DFT results

At the PBEsol level, Mg4STe3 [Cm] (+2% biaxial strain in the (001) plane) shows a calculated direct band gap of 1.724 eV.
At the LDA level, ilmenite-type CaSnO3 ((0001)-plane biaxial strain: -2%) shows a calculated direct band gap of 3.570 eV.
According to HSE06, KYF4 [P4/mmm, No. 123] has a calculated direct band gap of 9.183 eV.
According to HSE06, SnPbSi2O8 [C2/m] has a calculated direct band gap of 2.714 eV.
According to B1WC, wurtzite CdTe [P63mc] has a calculated direct band gap of 1.639 eV. Experimentally, CdTe (wurtzite, P63mc) has a band gap of 1.53 eV (nanostructure, micro-photoluminescence).
At the mTASK level, Al3PSb2 [P3m1, No. 156] (uniaxially strained by +0.8% along [0001]) shows a calculated direct band gap of 1.821 eV.
At the optPBE-vdW level, Ga3In2P4Sb [Cm, No. 8] shows a calculated direct band gap of 0.269 eV.
At the HSE06 level, In3GaN4 [P-4m2, No. 115] shows a calculated direct band gap of 0.896 eV.